With rev-vdW-DF2, we obtain for InTeI (Cmc21) a net magnetic moment of 0.00 μB per atom. Calculations on AuGa<sub>8</sub> (I4/mmm, no. 139) (wavelength: 633, thickness: 10) with GGA-PBEsol yield a chroma C* of 0.00, a share of sunlight that a flat surface absorbs of 10 %, a transmittance of daylight through a film 10 nm thick of 9 %, a width of the hyperbolic range of photon energy of 0.00 eV, a contrast of the reflectance between polarisations at 633 nm of 0 points and a mean absorption of a small sphere in water from 400 to 700 nm of 3.0 μm² per μm³. With r²SCAN, on the structure from r²SCANh, of the electrons alone, at long wavelengths, we obtain for PbCdP<sub>2</sub>Se<sub>6</sub> (P2<sub>1</sub>, no. 4) a refractive index in r2SCAN of 2.762 and a birefringence in r2SCAN of 0.285. Calculations on MgS<sub>3</sub> (Fdd2, no. 43) with r²SCAN, of the electrons alone, at long wavelengths yield a refractive index of 2.442 and a birefringence of 0.571. With a calculation of effective masses (r²SCAN on HSE06+D3's structure, without spin-orbit coupling), we obtain for cesium platinide (Cs<sub>2</sub>Pt) (P-3m1, no. 164) a mean hole mass of 2.41 mₑ, a density-of-states mass of the electrons of 0.99 mₑ, an electron mass in the lightest direction of 0.65 mₑ, an electron mass in the heaviest direction of 0.70 mₑ, an electrons' distance to the next band at their edge of 1.68 eV and a density-of-states mass of the holes of 8.06 mₑ. Calculations on CaCu2Ge2 (I4/mmm) with GGA-PBEsol yield a resistivity at 300 K of 9.8 μΩ cm. With r²SCAN with spin-orbit coupling, we obtain for Pb<sub>3</sub>InSe<sub>3</sub>Cl (R3m, no. 160) a Rashba coefficient of the valence edge in r2SCAN of 1.44 eV Å and a valley splitting of the valence edge in r2SCAN of 0.000 meV. With PBE with spin-orbit coupling, we obtain for BiCuHgS<sub>3</sub> (Pc, no. 7) a split-off energy of the valence edge in PBE of 0.221 eV, a spin splitting at the valence edge in PBE of 16 meV, a Rashba coefficient of the valence edge in PBE of 0.20 eV Å, a share of the valence edge's spins on one axis in PBE of 91 % and a spin splitting at the conduction edge in PBE of 91 meV. With HSE06 hybrid DFT, we obtain for LiAsSe2 (Cc) a calculated least direct gap of 1.51 eV and a density of 4.39 g/cm³. In the lab, it shows a band gap of 1.11 eV (powder). Calculations on K<sub>2</sub>Li<sub>3</sub>InO<sub>4</sub> (P-1, no. 2) (temperature: 300, mass of: In, mass: 204.4) with Boltzmann equation in r²SCAN, with In's mass set to 204.4 yield a share of the lattice thermal conductivity that is tunnelling between modes at 300 K by the Boltzmann equation in r2SCAN, with one element's mass changed of 25 %, a share of the heat-carrying phonons' scattering that is by four-phonon collisions at 300 K by the Boltzmann equation in r2SCAN, with one element's mass changed of 17 % and a free path beyond which half of the heat is carried at 300 K by the Boltzmann equation in r2SCAN, with one element's mass changed of 16.4 nm. With r2SCAN meta-GGA, we obtain for K<sub>2</sub>Ce(BO<sub>3</sub>)<sub>2</sub> (R-3m, no. 166) a density of 3.60 g/cm³, an energy above competing phases of 26 meV/atom and a cohesive energy of 5.97 eV/atom. Calculations on sodium tetrachloroiodate (NaICl<sub>4</sub>) (P4/mbm, no. 127) with HSE06 hybrid DFT yield a calculated least direct gap of 3.34 eV. Calculations on MgIn2Te4 (I-4) with r2SCAN meta-GGA yield a net magnetic moment of 0.00 μB per atom. Calculations on LiAlH4 (P21/c) with r2SCAN meta-GGA yield a density of 1.24 g/cm³, an energy above competing phases of -8 meV/atom and a cohesive energy of 2.65 eV/atom. In the lab, LiAlH4 (monoclinic, P21/c) shows a density of 0.9 g/cm³. Calculations on K4P2S6 (C2/m) with time-dependent LDA yield a main peak of electron energy loss by TDDFT of 17.4 eV. With r²SCAN+rVV10 with independent particles and HSE06's gap, we obtain for Rb<sub>4</sub>ZnO<sub>3</sub> (P-1, no. 2) an electronic permittivity by independent particles of 3.08, a Abbe number of 17.4, a spread of the onset of absorption between polarisations of 0.73 eV, a limiting solar efficiency of a film 500 nm thick of 3.4 % and an absorption coefficient at 589 nm of 0.00 per μm.